First-principles data

## LaNiBN(001) slab [No. 129], 22.1 Å film
vdW-DF2 results
calculated Eg: 0.00 eV
lab value: bulk LaNiBN (P4/nmm): band gap = 0 eV (a metal, no gap)

## vacancy-ordered double perovskite K2TiCl6
DFT-LDA results
average volume per atom: 23.4 A^3/atom
lab value: volume = 26.08 Å³/atom (diffraction)

## Ba2SnTiO6 [No. 38], neutral Vac_Ba defect, 30-atom cell
PBE+rVV10L+U results
remark: doubtful: the moment doesn't fit the electron count, so bands are partly filled on this k-mesh
net magnetic moment of the simulation cell (spin only): 1.759 μB
max. atomic spin moment ms: 0.141 μB

## C15 MgCu2
DFT (r2SCAN) results
calculated Eg: 0.00 eV
lab value: band gap = 0 eV (a metal, no gap)

## Bi2O2Se(101) slab [No. 139], 11.1 Å film
HSE06+D3(BJ) results
calculated Eg (direct): 2.206 eV

## RbLuSe2 [No. 166], neutral Vac_Se defect, 28-atom cell, from the pure elements
MACE-MPA-0 (machine-learned potential) results
formation energy E_f: 3.98 eV

## HfTiN [Cmmm], (100) surface, 7.0 Å film
DFT (PBE) results
E_vac − EF: 2.95 eV

## In2ScGaO6 [No. 146], neutral Ga_i defect, 40-atom cell, from the pure elements
MACE-MPA-0 (machine-learned potential) results
formation energy E_f: 3.08 eV

## CaBe2Ge2 [No. 129]
PBEsol+D3(BJ) results
average DOS within approximately ±0.2 eV of the Fermi level: 0.140 states/eV per atom

## LaSc2RuO6 [R3]
DFT (PBE) results
max. atomic spin moment ms: 0.863 μB

## ZnSc2O4 [Fd-3m]
r2SCAN+D3(BJ) results
bulk modulus B: 168 GPa

## MgZn4O5 [No. 82], neutral O_i defect, 30-atom cell
DFT (PBEsol) results
maximum host-atom displacement Δr_max: 0.821 Å

## Ta2W2GeSi7 [Imm2]
DFT (PBE) results
a-axis length: 4.632 Å
unit-cell parameter b: 4.633 Å
unit-cell edge length c: 16.15 Å

## ZrRuP [Pnma]
DFT (r2SCAN) results
a-axis length: 6.450 Å
unit-cell parameter b: 3.880 Å
unit-cell edge length c: 7.316 Å
lab value: a = 6.417, b = 3.862, c = 7.322 Å (on the paper's own axes)

## ZrTi2N3 [I4/mmm]
PET-OMAD-S (machine-learned potential) results
ΔHf: -1.91 eV/atom

## In4AlP3As2(11-20) slab [No. 160], 8.3 Å film
DFT (PBE) results
valence band maximum below the vacuum level: 5.19 eV

## GeSiO4(100) slab [No. 65], 9.2 Å film
HSE06@PBE results
electron affinity: 4.97 eV

## 6H-ZnS(10-10) slab, 7.8 Å film
HSE06@PBE results
electron affinity: 3.89 eV
lab value: ZnS (zincblende, F-43m): electron affinity = 3.9 eV

## Ga3Al2As5 [No. 160], neutral Vac_Ga defect (site 3 of 3), 40-atom cell
DFT (PBEsol) results
remark: doubtful
net magnetic moment of the simulation cell (spin only): 0.218 μB
max. atomic spin moment ms: 0.041 μB

## Sn3S5Se [No. 156]
DFT-LDA results
bulk modulus B: 41 GPa

## Fe2PtPd [No. 65], Au_Pd defect, 12.5% Au
DFT (PBEsol) results
average DOS within approximately ±0.4 eV of the Fermi level: 0.758 states/eV per atom
electron spin polarization in an energy window around EF: -46.60 %

## HfWN2(11-20) slab [No. 187], 8.8 Å film
DFT (PBE) results
average nearest-neighbour interatomic distance: 2.129 Å
separation of the film's two opposite outermost atomic planes: 7.552 Å
shortest interatomic distance: 2.018 Å

## Sb4SeTe5(010) slab [No. 8], 8.5 Å film
DFT (PBE) results
electron affinity: 4.02 eV

## MoSeTe [No. 160], two-dimensional crystal, 4 layers
PBE+D3(BJ) results
remark: doubtful
valence band maximum below the vacuum level: 3.42 eV

## Ge3Si5 [No. 160], As_Si defect (site 3 of 5), 1 in 20
DFT (PBEsol) results
a-axis length: 3.917 Å
unit-cell edge length c: 38.23 Å
average nearest-neighbor distance at the 4-coordinate dopant site: 2.474 Å
volumetric strain based on volume per atom: 0.265 %

## FeCoNi [I4mm], neutral Co-on-Fe antisite, 27-atom cell, from the pure elements
DFT (PBEsol) results
formation energy E_f: -0.04 eV

## GaIn2NAs2(100) slab [No. 119], 4.0 Å film
DFT (PBE) results
electron affinity: 4.33 eV

## zinc-blende AlP(110) slab [No. 216], 11.7 Å film
HSE06@PBE results
calculated Eg: 2.01 eV
lab value: bulk AlP (F-43m): band gap = 2.45 eV (300 K)

## 1T-TiS2, neutral S_i defect, under +1% of biaxial strain in the (0001) plane, 27-atom cell
GFN1-xTB (tight binding) results
remark: doubtful: it relaxed to a cell whose proportions differ from the given one's by over 8%
calculated largest gap near EF: 0.219 eV
calculated E_LUMO − E_HOMO: 0.219 eV
lab value: undoped TiS2 (C6 (CdI2 type), P-3m1): optical gap = 0.7 eV (298 K, near-stoichiometric, slightly Ti-rich)

## C40 TaGe2, Zn_Ge defect, 5.56% Zn
DFT (PBEsol) results
average DOS within approximately ±0.4 eV of the Fermi level: 0.301 states/eV per atom

## YCl [No. 166], two-dimensional crystal, 2 layers
r2SCAN+D3(BJ) results
E_vac − EF: 4.65 eV

## PdTe2(10-10) slab [No. 164], 17.7 Å film
DFT-LDA results
remark: doubtful: it includes the strain energy of another functional's geometry
surface formation energy: 0.80 J/m²